Calculated properties

TaLiS₃ [R3c, No. 161] was studied in PET-OMAD-S+D3(BJ) (machine-learned potential), where its average volume per atom equals 17.8 Å³/atom.
TiZr₂Ba₃O₉ [P4/mmm, No. 123] (+1% [110] uniaxial strain) was studied in PBEsol, where its average volume per atom equals 14.1 Å³/atom.
Within PBEsol, Nb₂SrO₆ [P4/mmm, No. 123] is found to have an average volume per atom of 13.6 Å³/atom. In experiments on Nb2SrO6 (P21/c), the volume is 13.18 Å³/atom (diffraction).
VInP₂Cl₂ [Amm2, No. 38] was studied in PBE+D3(BJ), where its average volume per atom equals 23.6 Å³/atom.